CRu3Ti [Pm-3m, cubic] by optB86b-vdW (remark: without LO-TO splitting) => maximum zone-center phonon frequency (no LO-TO splitting) 592 cm-1
La2Sn2Te [R-3m] by PBEsol (remark: without LO-TO splitting) => maximum zone-center phonon frequency (no LO-TO splitting) 167 cm-1
IrSi3Y [I4mm, tetragonal] by PET-OMat-S (machine-learned potential) (remark: without LO-TO splitting) => maximum zone-center phonon frequency (no LO-TO splitting) 406 cm-1
Cu2Sb-type MnAlGe [P4/nmm], at 20 GPa by PBEsol (remark: without LO-TO splitting) => maximum zone-center phonon frequency (no LO-TO splitting) 403 cm-1
ferroelectric LiNbO3 [R3c] by r2SCAN (remark: without LO-TO splitting) => maximum zone-center phonon frequency (no LO-TO splitting) 889 cm-1; vs measured: LiNbO3 (R-3): highest zone-centre phonon = 738 cm⁻¹ (powder, Raman scattering)
Ba2PdSr3 [Immm, orthorhombic], -1.6% equibiaxial strain in (001) by PET-OMAD-S (machine-learned potential) (remark: without LO-TO splitting) => maximum zone-center phonon frequency (no LO-TO splitting) 150 cm-1
BiGaO3 [Pcca, orthorhombic], [001] axis strained by +2.4%, remaining dimensions unchanged by r²SCAN+D4 (remark: without LO-TO splitting) => maximum zone-center phonon frequency (no LO-TO splitting) 737 cm-1
CoCu10Pt [C2/m, monoclinic], external pressure of 1.5 GPa by MACE-MPA-0 (machine-learned potential) (remark: without LO-TO splitting) => maximum zone-center phonon frequency (no LO-TO splitting) 246 cm-1